Calculated properties

Calculations on cubic PtMn (Pm$\bar{3}$m) with HSE12 (remark: not the ground state) yield a mean atomic volume of 15.3 Å3/atom. Measurements on PtMn (P4/mmm) find a volume of 13.79 Å³/atom (diffraction). Calculations on RbK2Ag3Sb2 (R-3m) with DFT-PBEsol yield a second-order elastic constant C$_{44}$ of 13.69 GPa, a frequency of the highest optical mode at Γ in the computed cell of 206.0 cm-1, a mixing energy relative to K$_3$Ag$_3$Sb$_2$ and Rb$_3$Ag$_3$Sb$_2$ in the R$\bar{3}$m structure of -12.24 meV/atom, a Poisson's ratio (Hill) of 0.270, a polycrystalline P-wave velocity of 2.759 km s⁻¹ and a polycrystalline transverse sound velocity of 1.550 km s⁻¹.